DFT results

formula; space group; system; functional; remark; result; measured
MgSiN₂; #156; +1.5% biaxial strain in the (0001) plane, other dimensions held; LDA; -; theoretical smallest direct gap 1.234 eV; MgSiN2 (Pna21): smallest direct gap = 6.35 eV (film, optical transmittance)
Cr₅MnSb₃; #44; -; GGA-PBE; -; largest spin moment on one atom 3.670 μB; -
SnPtS₄; #164; -; PET-OMAD-S+D3(BJ) (machine-learned potential); doubtful: it relaxed to a cell whose proportions differ from the given one's by over 8%; lowest optical phonon at the zone centre (negative if imaginary) 48.05 cm⁻¹; -
TiGe₃O₈; #47; -; GGA-PBEsol; -; theoretical band gap 1.09 eV; -
In₄PbSiP₄; #38; -; PET-OMAD-S (machine-learned potential); without LO-TO splitting; top optical phonon 465 cm-1; -
Hf4ZrSe10; P-3m1; -0.8% biaxial strain in the (0001) plane; rev-vdW-DF2; -; "energy relative to the unstrained cell 1.504 meV/atom; mean in-plane stress, positive in tension -1.118 GPa"; -
ordered Mg₀.₂₅Cd₀.₂₅Zn₀.₅O; #156; +0.75% uniaxial strain along [11-20]; GGA-PBEsol; -; "hole mass (harmonic mean over directions) 0.478 m_e; energy relative to the unstrained cell 0.201 meV/atom; uniaxial stress, positive in tension 0.718 GPa"; -
AlSb; -; +0.5% uniaxial strain along [111]; HSE; doubtful: the k-points may have missed a band edge, or a crossing of bands; theoretical band gap 1.74 eV; unstrained AlSb (F-43m): band gap = 1.6 eV
BN; #216; -; LDA; -; mean electron mass 0.39 m_e; -
ZrMoN₂; #166; -; optB88-vdW; doubtful: it includes the strain energy of another functional's geometry; energy of formation -1.34 eV/atom; -
Cd2SSe; P-4m2; -2.4% biaxial strain in the (001) plane; GGA-PBE; -; "hole mass (harmonic mean over directions) 0.202 m_e; energy relative to the unstrained cell 4.955 meV/atom; mean in-plane stress, positive in tension -1.159 GPa"; -
GaB₃N₂As₂; #25; -; LDA; -; theoretical smallest direct gap 1.167 eV; -